First-principles data

r2SCAN+U shifted to the HSE06 gap gives trigonal YCrP2O8 [P-3m1] a real part of the refractive index at 589 nm with the electric field perpendicular to c of 1.77 and a RI at 589 nm (along c) of 1.82.
r2SCAN meta-GGA gives orthorhombic MgZn2O3 (magnesium zinc oxide) [Imm2] a r²SCAN energy gap without spin-orbit interaction of 1.99 eV. Experiment gives MgZn2O3 (alloy, P63mc) a band gap of 3.99 eV (film, optical transmission).
r2SCAN meta-GGA gives monoclinic Tb5S7 (terbium sulfide) [C2/m] a bulk modulus of 84 GPa.
r2SCAN+rVV10 gives monoclinic Pb8O13P2 [C2/m] a number of electrons in occupied 6s states per Pb atom of 1.7, a mean energy of the filled lead 6s states measured from the valence band edge of -5.78 eV, a number of electrons in occupied 6p states per Pb atom of 1.1, a mean energy of the filled lead 6p states measured from the valence band edge of -2.96 eV, a number of electrons in occupied 3p states per P atom of 1.1 and a mean energy of the filled phosphorus 3p states measured from the valence band edge of -5.35 eV.
r2SCAN+rVV10 shifted to the HSE06 gap gives triclinic C22H36N6NiO2S4 [P-1] a refractive index extrapolated to infinite wavelength of 1.90, a high-frequency relative permittivity of 3.60, an index of refraction n for 589 nm light of 2.34, an optical birefringence (λ → ∞) of 0.576, a refractive-index anisotropy at 589 nm of 1.543 and an absorption threshold for vertical transitions at α = 1 μm⁻¹ of 2.27 eV.
r2SCAN meta-GGA predicts that tetragonal Pd-Ag-Au compound PdAg2Au [P4/mmm] has a bare plasma frequency ω_pl of 7.02 eV, a root-mean-square Fermi velocity of 10.8 ×10⁵ m/s, a ρ·λ of 11.2 ×10⁻¹⁶ Ω m², a lowest plasma frequency ω_p of 6.91 eV, a maximum plasma frequency of 7.07 eV and a ρλ along the most favorable axis of 10.9 ×10⁻¹⁶ Ω m².
r2SCAN meta-GGA gives rhombohedral Ba2PtSnO6 (barium platinum tin oxide) [R-3m] an energy separation between the two highest valence bands of 0.00 eV.
r2SCAN+rVV10 gives tetragonal Eu-Pd-Bi compound EuPd2Bi2 [P4/nmm] a Eu 5d contribution to N(E_F) in states per eV per Eu atom of 0.41, a Eu 4f contribution to N(E_F) in states per eV per Eu atom of 0.61, a Pd 4d contribution to N(E_F) in states per eV per Pd atom of 0.26, a Bi 6s contribution to N(E_F) in states per eV per Bi atom of 0.048 and a Bi 6p contribution to N(E_F) in states per eV per Bi atom of 0.44.
r2SCAN+rVV10 predicts that TlHoS2 [R-3m] has a shear modulus μ of 31.1 GPa, a Young's modulus of elasticity of 78.4 GPa, a Poisson's ratio σ of 0.26, a crystallographic density D_x of 7.09 g/cc, a B of 54.1 GPa and a universal anisotropy index A^U of 0.62.
r2SCAN meta-GGA gives LaY2Al3 [P4/mmm] a C_abs/V of a small sphere in water (400–700 nm) of 13 μm²/μm³ and a C_abs/V of a small sphere in water (700–1350 nm) of 3.1 μm²/μm³.
r2SCAN meta-GGA gives trigonal Zr8O2N [P-3m1] a lightness (L*) of 79, a colour parameter a* of -3, a b* (CIELAB color) of 3 and a metric chroma C*_ab of 4.
r2SCAN+rVV10 predicts that tetragonal ReCs2Br5F [I4mm] has a mean Bader basin volume V_Bader of Cs of 37.6 Å³, a mean Bader basin volume V_Bader of Re of 14.3 Å³, a mean Bader basin volume V_Bader of Br of 35.8 Å³ and a mean Bader basin volume V_Bader of F of 19.1 Å³.
r2SCAN+rVV10 shifted to the HSE06 gap predicts that TbErSe2Br2 [Pmm2] (remark: 4f levels left out) has an absorption threshold for vertical transitions at α = 1 μm⁻¹ of 3.79 eV, a calculated E_onset − E_g of 0.64 eV, an absorption threshold for vertical transitions at α = 10 μm⁻¹ of 3.90 eV, a direct optical absorption coefficient α at λ = 589 nm of 0.00 per μm and an ideal solar cell efficiency for a 0.5 μm thick absorber with direct absorption only of 0.6 %.
r2SCAN+rVV10 gives BaHgGa2Cl8 [R-3] an effective mass of electrons of 1.00 mₑ.
r2SCAN meta-GGA gives CaPdAu3 [Cmcm] a ΔE_f of -0.5 eV/atom.
r2SCAN shifted to the HSE06 gap predicts that cubic K2BiPaO6 (potassium bismuth protactinium oxide) [Fm-3m] has an absorption threshold for vertical transitions at α = 10 μm⁻¹ of 3.71 eV, a direct optical absorption coefficient α at λ = 589 nm of 0.00 per μm and an ideal solar cell efficiency for a 0.5 μm thick absorber with direct absorption only of 1.2 %.